La5CTe4 [I4/m] by r²SCAN+rVV10 -> D_calc 6.48 g/cm³, energy above the lowest-energy combination of other phases 64 meV atom⁻¹, cohesive energy 5.37 eV per atom, density of states at the Fermi energy 0.59 per eV per atom
Ti8C2N3 [R-3m, no. 166] by r²SCAN -> D_calc 4.84 g/cm³, energy above the lowest-energy combination of other phases 45 meV atom⁻¹, cohesive energy 6.47 eV per atom, density of states at the Fermi energy 0.49 per eV per atom
SnB2O4 [Pbcn] by HSE06 -> computed band gap 3.34 eV
LaSnGe [Cmcm, no. 63] by r²SCAN -> D_calc 6.64 g/cm³, energy above the lowest-energy combination of other phases 20 meV atom⁻¹, cohesive energy 4.43 eV per atom, density of states at the Fermi energy 0.46 per eV per atom
pyrochlore Ca2Sb2O7 by HSE06 -> average volume per atom 12.5 Å^3/atom [lab value: volume 12.27 Å³/atom (diffraction)]
LaY2B6 [R-3m, no. 166], (01-12) face by r²SCAN -> WF 2.82 eV
CuBe3AlO5 [R-3m] by r²SCAN+U -> bulk modulus B 208 GPa
CuPtO2 [Pmna, no. 53] by r²SCAN -> average volume per atom 11.8 Å^3/atom
Rb2ZnGeSe4 [I-42m, no. 121] by HSEsol -> E_form -0.92 eV per atom
NiIrAs2Se2 [Pc, no. 7] by r²SCAN -> energy above the lowest-energy combination of other phases 24 meV atom⁻¹, cohesive energy 4.20 eV per atom, density of states at the Fermi energy 0.09 per eV per atom
Zr16Au17In15 [I-43m, no. 217] by r²SCAN -> shear elastic modulus 41 GPa, Young's modulus 109 GPa
LuPd [Cmcm, no. 63], (001) face by r²SCAN+rVV10 -> surface energy γ 1.63 J m⁻²
Sr3SiO [Pnma, no. 62] by r²SCAN -> average volume per atom 25.6 Å^3/atom [lab value: volume 25.54 Å³/atom (diffraction)]
Na7Cu3HgP4 [P1, no. 1] by DD-r²SCANH with spin-orbit coupling -> Eg^dir − Eg (DD-r2SCANH) 0.17 eV
SrPdF4 [I4/mcm, no. 140] by r²SCAN -> E_form -2.85 eV per atom
CaCd15Ge15SiAs32 [P1, no. 1] by HSEsol -> E_form -0.12 eV per atom
WMoO6 [Pmn21, no. 31] by DD-r²SCANH with spin-orbit coupling -> Eg^dir − Eg (DD-r2SCANH) 0.94 eV
CaNi2In2 [C2/m], (100) surface by RPBE -> C adsorption energy (RPBE) 2.33 eV, O adsorption energy (RPBE) -1.02 eV, DFT-RPBE ΔΔE_ads(C − O) 3.35 eV
NdSbTe [P4/nmm, no. 129] by r²SCAN+rVV10 -> E_form -1.41 eV per atom
ErZnIn [P63mc, no. 186] by r²SCAN -> bulk modulus B 74 GPa
Ni2Pt3 [P4/m] by r²SCAN -> E_form -0.10 eV per atom
Ca5Ge3O11 [C2/m, no. 12], (01-1) face by r²SCAN -> valence band maximum below the vacuum level 5.90 eV
B20 FeGe [P213, no. 198], (201) face by r²SCAN -> surface energy γ 1.15 J m⁻²
NaW2O4F5 [P1, no. 1] by r²SCAN+rVV10 -> shear elastic modulus 10 GPa, Young's modulus 26 GPa
NiRhP6 [C2/m, no. 12] by r²SCAN -> D_calc 4.64 g/cm³, energy above the lowest-energy combination of other phases 27 meV atom⁻¹, cohesive energy 4.27 eV per atom, density of states at the Fermi energy 0.39 per eV per atom
Ga4Sn3Ta3S20 [P1, no. 1] by r²SCAN -> bulk modulus B 21 GPa
CaBi2O4 [P42/mbc] by r²SCAN -> D_calc 6.36 g/cm³, energy above the lowest-energy combination of other phases 42 meV atom⁻¹, cohesive energy 4.41 eV per atom
cubic double perovskite Sr2AlNbO6 by r²SCAN -> D_calc 5.50 g/cm³, energy above the lowest-energy combination of other phases -47 meV atom⁻¹, cohesive energy 6.36 eV per atom
Sc8CN3 [R-3m] by r²SCAN -> bulk modulus B 102 GPa
Ti(SO4)(SeO3) [P-3, no. 147] by r²SCAN+rVV10 -> shear elastic modulus 29 GPa, Young's modulus 69 GPa
MnTi3N4 [P4/mmm, no. 123] by r²SCAN -> shear elastic modulus 178 GPa, Young's modulus 436 GPa
Li2C2 [Immm, no. 71] by r²SCAN -> net magnetic moment μ 0.00 Bohr magnetons per atom